We ran HSE06 on sulfur on the fluorine site (S_F) in monoclinic RbCl2F in Cm, #8 (1 out of 9) (remark: doubtful: it relaxed to a cell whose proportions differ from the given one's by over 8%) and found that its calculated max. energy gap near E_F is 2.021 eV, its calculated E_gap (HOMO-LUMO) is 1.486 eV, its net μ_spin per cell is 1 μ_B and its max. atomic spin moment m_s is 0.400 μ_B.
We ran LDA on titanium on the selenium site (Ti_Se) (site 1 of 2) in gamma-GaSe (1 out of 14) (remark: doubtful) and found that its calculated max. energy gap near E_F is 0.435 eV. Measurements on undoped GaSe (R3m) find a band gap of 2.01 eV (295 K, photoluminescence peak).
When gallium on the tin site (Ga_Sn) in monoclinic SnGeS2Se2 in P2_1/m, #11 (1 out of 4) is calculated with HSE06 (remark: doubtful: the moment doesn't fit the electron count, so bands are partly filled on this k-mesh), the calculated max. energy gap near E_F is 0.428 eV, the calculated E_gap (HOMO-LUMO) is 0.000 eV, the net μ_spin per cell is 0.500 μ_B and the max. atomic spin moment m_s is 0.156 μ_B.
We ran HSE06 on a 2D sheet of SnPt3S2Se6 and found that its calculated max. energy gap near E_F is 1.693 eV and its calculated E_gap (HOMO-LUMO) is 1.693 eV.
We ran HSE06 on C substituting for N (site 2 of 5) in AlN in R3m (1 in 35) and found that its calculated max. energy gap near E_F is 2.955 eV, its calculated E_gap (HOMO-LUMO) is 1.593 eV, its net μ_spin per cell is 1 μ_B and its max. atomic spin moment m_s is 0.435 μ_B. Experimentally, undoped AlN (phase not stated) has a band gap of 6.2 eV (298 K, second group's measurement, ±0.1 eV, optical absorption).
When a neutral selenium vacancy (V_Se) (site 5 of 5) in monoclinic ordered ZnS0.125Se0.875 in Cm, #8 (supercell size: 32 atoms) is calculated with HSE06 (remark: doubtful: the k-points may have missed a band edge, or a crossing of bands), the calculated max. energy gap near E_F is 2.130 eV and the calculated E_gap (HOMO-LUMO) is 2.130 eV.
We ran optB88-vdW on a neutral sulfur vacancy (V_S) (next to 3 S and 4 Zr) in trigonal hafnium zirconium sulfide HfZr2S6 in P-3m1, #164 (supercell size: 36 atoms) and found that its calculated max. energy gap near E_F is 0.707 eV and its calculated E_gap (HOMO-LUMO) is 0.000 eV.
When oxygen on the fluorine site (O_F) in trigonal sodium tin fluoride Na2SnF6 in P-31m, #162 (1 out of 36) is calculated with HSE06, the calculated max. energy gap near E_F is 4.025 eV, the calculated E_gap (HOMO-LUMO) is 4.025 eV, the net μ_spin per cell is 1 μ_B and the max. atomic spin moment m_s is 0.877 μ_B.